Simulation summary

Compound; Symmetry; Case; Theory; Remark; Result; experimental value
3R-WS2; R3m; -; SevenNet-0+D3(BJ) (machine-learned potential); -; volume 17.4 Å³/atom; volume 17.74 Å³/atom (diffraction)
(010) cotunnite-type CaF2 surface; -; t_film = 8.9 Å; DFT (PBEsol); -; electron affinity 1.11 eV; -
Ru9Rh; P-6m2; Pd substituting for Ru (site 4 of 5), 2.78% Pd; LAK; -; density of states within about 0.4 eV of the Fermi level 0.882 states/eV per atom; -
Pb2SSe; R-3m; -; DFT (PBE); -; volume 28.5 Å³/atom; -
monoclinic HfO2; P21/c; (001) surface, 5.2 Å film; DFT (PBEsol); doubtful: the cells may differ in a second way, such as a distortion that only some of them made, so their differences needn't come from the stated change; ionization energy 7.16 eV; -
Zn3InGaO6; R3m; Cd substituting for In, 1 in 4; hybrid DFT (HSE06); -; "theoretical widest gap near the Fermi level 2.253 eV; theoretical gap between filled and empty levels 0.000 eV; largest spin moment on one atom 0.151 μB"; Zn3InGaO6 (amorphous): optical gap 2.95 eV (298 K, nominal target composition, film Zn content differs, Tauc plot)
LaSnPb2; P4/mmm, No. 123; -; AM05; doubtful: it includes the strain energy of another functional's geometry; energy of mixing from LaPb3 and LaSn3 in the Pm-3m structure 7.142 meV/atom; -
tetragonal LaVO4; I41/amd; (100) surface, 7.5 Å film; DFT (PBE); -; electron affinity 3.83 eV; -
fcc Ir; Fm-3m; (001) surface, 13.4 Å film; PBE+rVV10L; -; work function 5.67 eV; work function 5.67 eV (fcc, single crystal, (001) face)
umangite (Cu3Se2); -; (100) surface plane, t_film = 9.6 Å; optB88-vdW; -; density of states within about 0.2 eV of the Fermi level 0.710 states/eV per atom; -
MnSO4; Cmcm, No. 63; N_O (3-fold site), x_N = 12.5%; DFT (PBEsol); -; "lattice constant a 5.275 Å; lattice constant b 7.922 Å; lattice constant c 6.556 Å; mean distance from the doped site to its nearest neighbour 1.546 Å; change in volume per atom -5.222 %"; -
(110) MgIr2Si surface; Fm-3m, No. 225; t_film = 6.3 Å; DFT (r2SCAN); -; surface energy 1.56 J/m2; -
SnSiO4; Pc; N substituting for O (site 3 of 4), 12.5% N; mBJ; -; "net spin moment of the cell 1 μB; largest spin moment on one atom 0.607 μB"; -
Ca2TiMn2O8; C2/m, No. 12; -; PET-OMat-S+D3(BJ) (machine-learned potential); -; bulk modulus 131 GPa; -
zinc-blende SiGe; F-43m; neutral F interstitial, 32-atom cell, Ge-rich; SevenNet-l3i5 (machine-learned potential); -; defect formation energy -1.23 eV; -
CoCu; P-6m2; (11-20) surface, 4.9 Å film; RPBE; -; "density of states within about 0.2 eV of the Fermi level 1.070 states/eV per atom; spin polarisation near the Fermi level -65.66 %; largest spin moment on one atom 1.844 μB"; -
3R-MoS2; R3m, No. 160; two-dimensional crystal, 1-layer; non-SCC DFTB+LJ (tight binding); -; theoretical band gap 2.13 eV; -
In2GaAlN4; P3m1, No. 156; -; DFT (PBE); -; volume 13.6 Å³/atom; -
(100) PtNiSi2 surface; Pmn21, No. 31; t_film = 7.0 Å; r2SCAN+rVV10; doubtful: it includes the strain energy of another functional's geometry; surface energy 1.99 J/m2; -
rock-salt YN; Fm-3m; (001) surface, 4.9 Å film; DFT (PBE); doubtful: it includes the strain energy of another functional's geometry; surface energy 0.92 J/m2; -
Hf3ZrTi2N6; C2/m; -; DFT (r2SCAN); -; energy of formation -1.96 eV/atom; -
ordered SnSe0.5S1.5; -; two-dimensional crystal; DFT (r2SCAN); -; ionization energy 6.84 eV; -
3C-SiC; -; neutral Li_i, Si-rich limit, 32-atom supercell; r2SCAN+D3(BJ); doubtful: it includes the strain energy of another functional's geometry; defect formation energy 2.38 eV; -
(001) CdSb surface; Pbca, No. 61; t_film = 8.7 Å; DFT (PBE); -; "mean distance to the nearest neighbour 2.833 Å; distance between the film's outermost nuclei 6.478 Å; shortest distance between two atoms 2.804 Å"; -
CdHgZn2S4; Cm, No. 8; -; DFT (PBE); -; mean electron mass 0.13 m_e; -
VSnSe4; P2/m; sheet, 1 layer; PBE+D3(BJ); -; cleavage energy 0.47 J/m2; -
(010) orthorhombic MgSiN2 surface; Pna21, No. 33; t_film = 9.7 Å; PET-OMat-S (machine-learned potential); -; surface energy 1.95 J/m2; -
Al4P3As; Cm; (010) surface, 3.9 Å film; DFT (PBEsol); -; theoretical band gap 2.09 eV; -
(11-20) ordered In0.5Ga0.5P surface; P3m1, No. 156; t_film = 6.0 Å; PBE+D3; -; electron affinity 4.42 eV; -
CdIn2O4; I41/amd, No. 141; -; DFT (PBE); -; "theoretical widest gap near the Fermi level 1.058 eV; theoretical gap between filled and empty levels 1.058 eV"; -
Hf2NbN3; P-3m1, No. 164; W_Nb, substituted fraction x = 1/4; DFT (PBE); -; substitution energy 2.43 eV; -
ZrNCl; -; two-dimensional crystal; DFT (PBE); -; electron affinity 4.90 eV; -